Relaxed structures from a DFT study of interstitial N in LiNbO3 (R3c)

They can include metastable forms and reference structures, such as a clean host or a free molecule. Learned potentials proposed many of the starting structures, and made any amorphous part.

A periodic cell (Li16NNb16O48, charge -1), relaxed in r2SCAN with forces of up to 0.31 eV/Å left:
81
Lattice="-5.1376 -8.8986 0 -10.2753 0 0 -5.1376 -2.9662 -9.2559" pbc="T T T"
Li -15.425 -11.807 -9.222
Li -10.289 -11.79 -9.245
Li -12.857 -7.375 -9.24
Nb -12.834 -10.357 -8.575
Nb -18.001 -10.332 -8.558
Nb -15.419 -5.896 -8.539
Nb -10.309 -5.918 -8.514
O -14.515 -10.576 -7.669
O -9.398 -10.533 -7.661
O -17.314 -8.803 -7.67
O -12.18 -8.808 -7.662
O -14.466 -7.289 -7.663
O -12.026 -6.107 -7.7
O -6.831 -6.093 -7.669
O -9.592 -4.366 -7.669
O -11.873 -2.806 -7.697
O -6.716 -2.815 -7.655
O -9.333 -7.282 -7.626
O -14.716 -4.377 -7.629
Li -12.82 -4.434 -6.994
Li -15.415 -8.924 -6.946
Li -10.315 -8.881 -6.907
Li -7.715 -4.426 -6.924
Nb -12.877 -7.407 -6.241
Nb -7.715 -7.398 -6.231
Nb -10.297 -2.957 -6.25
Nb -5.135 -2.939 -6.222
O -11.294 -4.454 -5.575
O -16.109 -10.254 -5.475
O -13.862 -8.779 -5.355
O -11.207 -7.566 -5.361
O -13.601 -5.889 -5.35
O -8.396 -5.847 -5.369
O -6.142 -4.307 -5.359
O -10.974 -10.3 -5.346
O -8.716 -8.761 -5.336
O -16.344 -7.569 -5.312
O -13.745 -3.092 -5.32
O -8.64 -3.128 -5.325
Li -10.261 -5.935 -4.65
Li -12.859 -10.356 -4.615
Li -7.691 -10.344 -4.617
Li -5.153 -5.911 -4.586
Nb -12.769 -4.472 -4.009
Nb -15.43 -8.932 -3.928
Nb -10.287 -8.865 -3.901
Nb -7.695 -4.426 -3.917
O -11.45 -3.018 -3.571
O -6.845 -9.199 -3.05
O -11.827 -5.844 -3.066
O -4.313 -4.728 -3.076
O -11.996 -9.037 -3.04
O -14.777 -7.425 -3.006
O -9.578 -7.326 -3.046
O -6.751 -5.826 -3.044
O -9.345 -4.649 -3.026
O -7.013 -2.898 -3.018
O -9.263 -1.359 -3.049
O -4.266 -1.282 -2.936
N -12.546 -3.059 -2.662
Li -12.869 -7.383 -2.316
Li -7.701 -7.429 -2.287
Li -5.077 -2.997 -2.334
Li -10.087 -2.991 -2.233
Nb -5.133 -5.857 -1.656
Nb -10.284 -5.909 -1.61
Nb -7.696 -1.426 -1.602
Nb -2.597 -1.435 -1.499
O -13.557 -8.803 -0.722
O -8.472 -8.708 -0.734
O -11.286 -7.265 -0.723
O -6.164 -7.264 -0.744
O -13.749 -6.078 -0.728
O -8.629 -6.038 -0.691
O -10.949 -4.351 -0.739
O -5.842 -4.359 -0.717
O -8.723 -2.8 -0.731
O -6.077 -1.608 -0.667
O -3.652 -2.776 -0.632
O -11.177 -1.576 -0.637
Li -2.568 -4.386 -0.078

A periodic cell (Li16NNb16O48, charge -1), relaxed in r2SCAN with forces of up to 0.26 eV/Å left:
81
Lattice="-5.1376 -8.8986 0 -10.2753 0 0 -5.1376 -2.9662 -9.2559" pbc="T T T"
Nb -12.832 -10.383 -8.6
Nb -15.452 -5.939 -8.574
Nb -10.31 -5.922 -8.554
Nb -18.009 -10.362 -8.534
O -14.531 -10.568 -7.708
O -12.174 -8.829 -7.702
O -14.457 -7.306 -7.688
O -9.313 -7.298 -7.687
O -11.993 -6.094 -7.683
O -6.852 -6.12 -7.687
O -14.773 -4.442 -7.655
O -9.606 -4.401 -7.665
O -11.847 -2.891 -7.683
O -6.732 -2.841 -7.68
O -9.392 -10.637 -7.583
O -17.291 -8.86 -7.626
Li -15.41 -8.914 -6.962
Li -10.279 -8.921 -6.99
Li -12.862 -4.43 -6.931
Li -7.727 -4.437 -6.947
Nb -12.86 -7.423 -6.272
Nb -7.734 -7.409 -6.256
Nb -10.311 -2.941 -6.276
Nb -5.15 -2.972 -6.217
O -16.101 -10.291 -5.369
O -13.854 -8.777 -5.38
O -8.724 -8.786 -5.382
O -16.331 -7.56 -5.357
O -11.185 -7.614 -5.385
O -13.522 -5.883 -5.379
O -8.448 -5.887 -5.373
O -6.179 -4.371 -5.379
O -11.283 -4.305 -5.365
O -13.731 -3.164 -5.399
O -8.63 -3.147 -5.376
O -10.998 -10.355 -5.33
Li -15.41 -5.921 -4.731
Li -10.328 -5.918 -4.635
Li -12.856 -1.503 -4.641
Li -7.74 -1.494 -4.619
Nb -15.432 -8.86 -3.945
Nb -10.293 -8.878 -3.938
Nb -12.831 -4.458 -3.943
Nb -7.742 -4.45 -3.949
O -11.764 -5.908 -3.174
N -4.462 -4.374 -3.209
O -6.815 -9.027 -3.057
O -14.703 -7.307 -3.076
O -9.421 -4.615 -3.057
O -7.098 -2.901 -3.064
O -12.158 -2.848 -3.109
O -4.15 -1.333 -3.056
O -11.965 -9.085 -3.037
O -9.577 -7.386 -3.037
O -6.819 -5.839 -3.034
O -9.316 -1.327 -3.049
Li -10.302 -2.954 -2.351
Li -12.811 -7.42 -2.342
Li -7.728 -7.413 -2.272
Li -5.268 -2.791 -2.3
O -3.531 -4.714 -2.147
Nb -5.167 -5.872 -1.713
Nb -10.328 -5.921 -1.65
Nb -7.762 -1.485 -1.608
Nb -2.579 -1.472 -1.641
O -8.409 -8.818 -0.766
O -11.343 -7.287 -0.758
O -6.195 -7.269 -0.767
O -11.05 -4.401 -0.766
O -8.746 -2.883 -0.758
O -13.574 -8.908 -0.681
O -8.672 -6.094 -0.732
O -5.844 -4.374 -0.732
O -3.581 -2.726 -0.663
O -11.179 -1.652 -0.746
O -6.066 -1.664 -0.749
O -13.927 -6.312 -0.477
Li -2.692 -4.461 -0.124
Li -10.3 -8.877 -0.001
Li -5.171 -8.839 -0.006
Li -7.737 -4.464 -0.028

A periodic cell (Li16NNb16O48, charge +3), relaxed in r2SCAN with forces of up to 0.34 eV/Å left:
81
Lattice="-5.1376 -8.8986 0 -10.2753 0 0 -5.1376 -2.9662 -9.2559" pbc="T T T"
Nb -17.981 -10.383 -8.601
Nb -12.879 -10.279 -8.558
Nb -10.352 -6.018 -8.559
Nb -15.305 -5.95 -8.556
O -6.902 -5.917 -7.856
O -9.378 -4.417 -7.857
O -6.843 -3.02 -7.859
O -9.4 -10.619 -7.737
O -14.507 -10.511 -7.651
O -17.338 -8.804 -7.732
O -11.802 -2.835 -7.73
O -12.126 -8.825 -7.596
O -14.425 -7.333 -7.59
O -9.34 -7.309 -7.645
O -11.984 -6.085 -7.591
O -14.692 -4.433 -7.643
Li -10.223 -8.958 -6.972
Li -15.487 -8.92 -6.974
Li -12.826 -4.375 -6.963
Li -7.708 -4.452 -6.654
Nb -7.73 -7.381 -6.287
Nb -10.235 -2.969 -6.29
Nb -5.158 -2.999 -6.283
Nb -12.844 -7.416 -6.222
O -16.058 -10.331 -5.433
O -10.918 -10.342 -5.391
O -8.712 -8.749 -5.435
O -16.349 -7.632 -5.382
O -8.386 -5.857 -5.374
O -11.275 -4.276 -5.382
O -6.154 -4.336 -5.375
O -13.759 -3.171 -5.431
O -8.586 -3.165 -5.373
O -13.817 -8.784 -5.277
O -11.175 -7.581 -5.276
O -13.536 -5.886 -5.278
Li -17.981 -10.383 -5.116
Li -5.214 -5.974 -4.617
Li -10.274 -5.843 -4.62
Li -7.632 -1.527 -4.621
Nb -15.359 -8.958 -3.991
Nb -10.245 -8.822 -3.985
Nb -12.92 -4.464 -3.983
Nb -7.707 -4.449 -3.88
O -6.987 -9.28 -3.151
O -12.244 -2.657 -3.151
O -3.882 -1.415 -3.155
O -11.848 -9.151 -3.047
O -14.838 -7.409 -3.048
O -9.573 -7.362 -3.036
O -6.735 -5.841 -3.04
O -11.848 -5.693 -3.04
O -9.4 -4.604 -3.041
O -4.255 -4.611 -3.042
O -6.993 -2.914 -3.037
O -9.294 -1.377 -3.038
N -2.567 -1.484 -2.639
Li -7.721 -7.552 -2.269
Li -12.845 -7.418 -2.307
Li -10.379 -2.882 -2.264
Li -5.017 -2.916 -2.267
Nb -5.182 -5.956 -1.617
Nb -10.272 -5.887 -1.614
Nb -7.674 -1.51 -1.615
O -13.486 -8.847 -0.781
O -11.29 -7.256 -0.78
O -13.771 -6.15 -0.774
O -8.483 -8.744 -0.704
O -6.161 -7.301 -0.727
O -8.601 -6.076 -0.689
O -10.949 -4.374 -0.712
O -5.853 -4.409 -0.693
O -3.602 -2.972 -0.703
O -8.671 -2.869 -0.694
O -6.018 -1.685 -0.718
O -11.04 -1.641 -0.702
Nb -2.57 -1.481 -0.203
Li -15.333 -8.852 -0.076
Li -10.363 -8.854 -0.079
Li -12.845 -4.548 -0.075
Li -7.709 -4.452 -0.036

A periodic cell (Li16NNb16O48, charge -2, atomic moments summing to 0.9 μB), relaxed in r2SCAN with forces of up to 0.28 eV/Å left:
81
Lattice="-5.1376 -8.8986 0 -10.2753 0 0 -5.1376 -2.9662 -9.2559" pbc="T T T"
Li -15.423 -11.786 -9.223
Li -12.857 -7.354 -9.248
Nb -17.994 -10.381 -8.611
Nb -12.834 -10.353 -8.571
Nb -15.406 -5.931 -8.593
Nb -10.314 -5.909 -8.506
O -14.518 -10.575 -7.666
O -9.407 -10.519 -7.65
O -12.175 -8.808 -7.652
O -14.463 -7.304 -7.657
O -12.032 -6.106 -7.7
O -6.844 -6.081 -7.657
O -9.582 -4.367 -7.662
O -11.865 -2.827 -7.693
O -17.353 -8.823 -7.637
O -9.354 -7.278 -7.62
O -14.752 -4.391 -7.596
O -6.732 -2.811 -7.649
Li -15.435 -8.936 -6.961
Li -12.836 -4.445 -7
Li -10.299 -8.886 -6.906
Li -7.701 -4.428 -6.926
Nb -7.671 -7.391 -6.289
Nb -5.094 -2.935 -6.271
Nb -12.889 -7.412 -6.237
Nb -10.308 -2.958 -6.243
O -11.288 -4.467 -5.571
O -16.115 -10.251 -5.473
O -11.221 -7.554 -5.357
O -8.402 -5.842 -5.354
O -10.981 -10.293 -5.338
O -13.859 -8.786 -5.346
O -8.721 -8.715 -5.304
O -16.327 -7.565 -5.313
O -13.606 -5.887 -5.348
O -6.144 -4.255 -5.316
O -13.72 -3.089 -5.323
O -8.655 -3.117 -5.322
Li -10.251 -5.957 -4.655
Li -12.847 -10.376 -4.63
Li -7.692 -10.319 -4.634
Li -5.15 -5.888 -4.591
Nb -10.27 -8.901 -3.953
Nb -12.766 -4.469 -4.009
Nb -7.688 -4.472 -3.967
Nb -15.434 -8.921 -3.921
O -11.433 -3.027 -3.569
O -11.84 -5.842 -3.064
O -4.311 -4.718 -3.072
O -6.85 -9.192 -3.048
O -11.998 -9.021 -3.032
O -14.769 -7.421 -2.999
O -9.608 -7.34 -3.015
O -6.743 -5.843 -3.041
O -9.348 -4.635 -3.005
O -7.052 -2.913 -2.987
O -9.28 -1.351 -3.046
O -4.266 -1.299 -2.93
N -12.531 -3.052 -2.666
Li -12.857 -7.386 -2.316
Li -7.712 -7.441 -2.292
Li -5.103 -3.008 -2.349
Li -10.06 -2.992 -2.239
Nb -10.245 -5.907 -1.655
Nb -7.647 -1.428 -1.662
Nb -5.138 -5.856 -1.65
Nb -2.617 -1.444 -1.495
O -13.56 -8.8 -0.715
O -8.471 -8.705 -0.729
O -6.157 -7.266 -0.734
O -11.286 -7.222 -0.686
O -13.759 -6.065 -0.727
O -8.61 -6.036 -0.687
O -5.851 -4.357 -0.716
O -10.957 -4.349 -0.726
O -8.737 -2.751 -0.695
O -6.059 -1.608 -0.664
O -3.652 -2.795 -0.629
O -11.201 -1.567 -0.634
Li -12.833 -4.405 -0.075
Li -5.144 -8.84 -0.002
